First-principles data

Q: What does HSE06 give for Cd6ZnS7 [R3m]?
A: The calculated E_g is 2.17 eV.

Task: estimate the HSE06 result for Sc3InO [Pm-3m].
Answer: electronic DOS in a window of about ±0.2 eV centered on the Fermi energy 0.490 states/eV per atom

Q: What does MACE-MPA-0 (machine-learned potential) give for WH [P63/mmc] (-4.5% biaxial strain in the (0001) plane)?
A: The volume is 8.7 A^3/atom.

Q: What does rMS-RPBEl give for lonsdaleite Si (+1.5% biaxial strain in the (0001) plane)?
A: The volume is 20.9 A^3/atom.
In the lab, unstrained Si (Fd-3m) shows a volume of 20.02 Å³/atom (300 K, diffraction).

Q: What does r2SCAN give for YScSe2O6F2 [Pm] (remark: without LO-TO splitting)?
A: The highest phonon wavenumber at q = 0 (without LO–TO splitting) is 879 cm-1.

Q: What does r2SCAN give for HfTiGe [I4/mmm] (remark: without LO-TO splitting)?
A: The highest phonon wavenumber at q = 0 (without LO–TO splitting) is 328 cm-1.

Q: What does PBEsol give for Cs2TeCl4I2 [I4/mmm] (at 1.5 GPa)?
A: The calculated E_g is 1.47 eV.

Task: estimate the HSE06 result for beta-cristobalite AlPO4 [F-43m].
Answer: formation enthalpy -2.85 eV/atom
When AlPO4 (P3221) is measured, the formation enthalpy is -1734 kJ/mol (298.15 K, HF solution calorimetry of Juza et al.).

Task: estimate the r2SCAN result for YSc2AlN4 [R-3m].
Answer: volume 11.4 A^3/atom

Task: estimate the PBEsol result for HgZnSTe [I212121] (-0.75% uniaxial strain along [001]).
Answer: softest optical mode frequency at q = 0 (negative if unstable) 34.94 cm-1, κ_l,avg (300 K) 1.810 W m⁻¹ K⁻¹ and directionally averaged lattice thermal conductivity at 300 K without isotope scattering 1.826 W m⁻¹ K⁻¹

Q: What does r2SCAN+D3(BJ) give for KLi2F3 [I4/mmm]?
A: The m_h* (harmonic average over directions) is 2.094 m₀.

Task: estimate the PET-OMat-S (machine-learned potential) result for Mg4AuSn [I422].
Answer: formation enthalpy -0.22 eV/atom

Q: What does LDA give for ordered W0.2Mo0.8 [C2/m]?
A: The electronic DOS in a window of about ±0.2 eV centered on the Fermi energy is 0.624 states/eV per atom.

Task: estimate the HSE06 result for Mg5HgO6 [P-6m2].
Answer: calculated E_g 1.10 eV

Task: estimate the MACE-MPA-0 (machine-learned potential) result for Ta2TiWC2 [P3m1].
Answer: formation enthalpy -0.51 eV/atom

Q: What does optB88-vdW give for BiSb3 [R-3m] (remark: without LO-TO splitting)?
A: The highest phonon wavenumber at q = 0 (without LO–TO splitting) is 149 cm-1.